When K₂Pb₂O₃ in No. 199 is calculated with r²SCAN+rVV10, the ε(0) is 10. We ran HSE06 on NaTiVO₅ in No. 9 and found that its calculated bandgap energy is 4.1 eV. We ran r²SCAN+rVV10 on CaN₂ (calcium pernitride) in No. 139 and found that its V/N is 12 Å3/atom. In experiments on LaH2 (Fm-3m), the volume is 15.00 Å³/atom (diffraction). When fluorite-type lanthanum dihydride is calculated with r2SCAN, the V/N is 15 Å3/atom. We ran r2SCAN on ScCuSi in P-62m and found that its ω_max(Γ) without LO-TO splitting is 383 cm⁻¹, its minimum optical vibrational frequency is 123 cm⁻¹ and its root-mean-square vibrational frequency is 237 cm⁻¹. We ran r2SCAN on YTiGe in P4/nmm and found that its rms Fermi velocity is 4.18 10⁵ m/s and its plasma frequency anisotropy ωp,max/ωp,min is 1.86. We ran r2SCAN on SrCaTiO₄ in No. 107 and found that its net spin moment is 0.0 Bohr magnetons per atom. When La₅AcIn₂ in No. 139 is calculated with PBEsol, the ΔHf is -0.3 eV atom⁻¹.